Computed values

formula & symmetry & method & result & experiment \\
\hline
Zn$_{2}$SbI & I$\bar{4}$2d, #122 & DFT-HSE06 & calculated least direct gap 2.11 eV & - \\
ordered Cs$_{0.2}$K$_{0.8}$F & I4/m, #87 & DFT-HSE06 & calculated least direct gap 7.28 eV & - \\
GaSbO$_{4}$ & P2$_{1}$2$_{1}$2, #18 & DFT-HSE06 & calculated least direct gap 3.41 eV & - \\
YBiO$_{2}$Cl$_{2}$ & P4mm, #99 & DFT-HSE06 & calculated least direct gap 4.05 eV & - \\
BaAu$_{2}$O$_{4}$ & Cmmm, #65 & DFT-HSE06 & calculated least direct gap 3.34 eV & - \\
NaCuO2 & C2/m & DFT-HSE06 & calculated least direct gap 2.91 eV & - \\
K3ScV2O8 & P-3m1 & DFT-HSE06 & calculated least direct gap 4.80 eV & - \\
zinc-blende AlP & - & HSE06+D3 & calculated least direct gap 4.45 eV; density 2.42 g/cm³; energy above competing phases -483 meV/atom & smallest direct gap = 3.6 eV (298 K, at zone centre), density = 2.42 g/cm³ \\
YBiO$_{4}$ & I4$_{1}$/amd, #141 & DFT-HSE06 & calculated least direct gap 2.55 eV & - \\
NaBaHTe & P$\bar{6}$m2, #187 & DFT-HSE06 & calculated least direct gap 3.06 eV & - \\
InGaS$_{3}$ & Cmc2$_{1}$, #36 & DFT-HSE06 & calculated least direct gap 2.92 eV & InGaS3 (P61): band gap = 2.73 eV (imaging spectroscopic ellipsometry) \\
BaPaO$_{3}$ & Pm$\bar{3}$m, #221 & DFT-HSE06 & calculated least direct gap 1.46 eV & - \\
In$_{2}$ZrBr$_{6}$ & I4/m, #87 & DFT-HSE06 & calculated least direct gap 3.24 eV & - \\
Tl2Re3Se6 & C2/c & r²SCANh & calculated least direct gap 1.92 eV; density 8.87 g/cm³ & - \\
LiOH·H$_{2}$O & C2/m, #12 & DFT-HSE06 & calculated least direct gap 6.88 eV & - \\
TlLaTe$_{2}$ & R$\bar{3}$m, #166 & DFT-HSE06 & calculated least direct gap 2.19 eV & - \\